DFT results

At the DFT-PBE level, rhombohedral AlGa2InSe6 (space group R3) shows an E_f of -0.5 eV atom⁻¹. At the LAK level, L10 CoPt (space group P4/mmm) (remark: doubtful: it includes the strain energy of another functional's geometry) shows an E_f of -0.2 eV atom⁻¹. At the DFT-PBE level, trigonal ordered In0.875Ga0.125N (space group P3m1) (remark: doubtful: it includes the strain energy of another functional's geometry) shows an E_f of 0.1 eV atom⁻¹. At the PET-OMAD-S (machine-learned potential) level, tetragonal AlTlTe2 (space group I4/mcm) shows an E_f of -0.4 eV atom⁻¹. According to DFT-r2SCAN, trigonal Ni2Pt3CoSi3 (space group P3m1) has an E_f of -0.3 eV atom⁻¹. According to DFT (LDA), orthorhombic W5Ta3 (space group Pmmm) has an E_f of -0.1 eV atom⁻¹. At the DFT (LDA) level, SnGeO2 (space group P4/nmm) (remark: doubtful: it includes the strain energy of another functional's geometry) shows an E_f of -1.4 eV atom⁻¹. According to DFT-PBEsol, Zn2PI (space group P3m1) has an E_f of -0.3 eV atom⁻¹. At the revPBE level, Fe2PdNiB2 (space group Fmm2) (remark: doubtful: it includes the strain energy of another functional's geometry) shows an E_f of -0.1 eV atom⁻¹. At the PBE+U level, rhombohedral Ni3Cd3B4O12 (space group R3) shows an E_f of -2.0 eV atom⁻¹. At the DFT-PBEsol level, hexagonal Sn2SbI (space group P-6m2) shows an E_f of -0.2 eV atom⁻¹. At the DFT-PBEsol level, cubic CrTe2 (space group Pa-3) (ferromagnetic) shows an E_f of -0.1 eV atom⁻¹. According to WC, delta′-NbN (space group P6_3/mmc) (starting prototype: NiAs) (remark: doubtful: it includes the strain energy of another functional's geometry) has an E_f of -1.4 eV atom⁻¹. In experiments on NbN (phase not stated), the formation enthalpy is -59 kcal/mol (298 K). At the PBE+D3(BJ) level, tetragonal ordered Cd0.25Hg0.75Br2 (space group P-42m) shows an E_f of -0.7 eV atom⁻¹. According to rev-vdW-DF2, Ti3Ta2VN6 (space group Amm2) has an E_f of -1.6 eV atom⁻¹. According to PET-OMat-S (machine-learned potential), CoCu2 (space group I4/mmm) has an E_f of 0.1 eV atom⁻¹. At the DFT-PBEsol level, tetragonal ScLaSrO4 (space group I4mm) shows an E_f of -3.3 eV atom⁻¹. At the SevenNet-l3i5+D3(BJ) (machine-learned potential) level, rhombohedral SbSc3O6 (space group R3) shows an E_f of -3.0 eV atom⁻¹. At the DFT-PBE level, DyNiGe3 (space group Cmmm) shows an E_f of -0.6 eV atom⁻¹. According to revPBE, LaScFe4 (space group F-43m) (remark: doubtful: it includes the strain energy of another functional's geometry) has an E_f of 0.0 eV atom⁻¹. According to optB88-vdW, tetragonal VIrSr2O6 (space group I4/m) (remark: doubtful: it includes the strain energy of another functional's geometry) has an E_f of -2.6 eV atom⁻¹. According to DFT-PBE, 6H-SiC (initial symmetry P63mc) (remark: doubtful: it includes the strain energy of another functional's geometry) has an E_f of -0.2 eV atom⁻¹. Experiment gives it a formation enthalpy of -65.2 kJ/mol (6H, 298 K). At the MACE-MPA-0 (machine-learned potential) level, trigonal ordered MgS0.625Se0.375 (space group P3m1) shows an E_f of -1.4 eV atom⁻¹. According to DFT-r2SCAN, V4N (space group Pm-3m) (remark: doubtful: it includes the strain energy of another functional's geometry) has an E_f of -0.5 eV atom⁻¹. At the DFT-r2SCAN level, rutile GeO2 (space group P4_2/mnm) shows an E_f of -1.9 eV atom⁻¹. Measurements on it find a formation enthalpy of -580.1 kJ/mol (298.15 K). At the PET-OMat-S (machine-learned potential) level, trigonal Pb4Ta4C5Ge3 (space group P3m1) (remark: doubtful: it includes the strain energy of another functional's geometry) shows an E_f of 0.8 eV atom⁻¹. According to PBE+D3(BJ), SnMgO2 (space group P21/m) has an E_f of -1.9 eV atom⁻¹. At the DFT-PBE level, trigonal Mn2Pd (space group P-3m1) (remark: not the ground state) shows an E_f of 0.2 eV atom⁻¹. At the SevenNet-0 (machine-learned potential) level, orthorhombic Ga3InAs2Sb2 (space group Cmm2) shows an E_f of -0.2 eV atom⁻¹. According to DFT-PBE, trigonal PtSnS4 (space group P-3m1) (remark: doubtful: it includes the strain energy of another functional's geometry) has an E_f of -0.3 eV atom⁻¹. At the MACE-MPA-0 (machine-learned potential) level, rhombohedral OsPtLi2O6 (space group R-3) shows an E_f of -1.3 eV atom⁻¹. At the SevenNet-l3i5 (machine-learned potential) level, tetragonal SnPbSrBaO6 (space group I-4) shows an E_f of -1.9 eV atom⁻¹.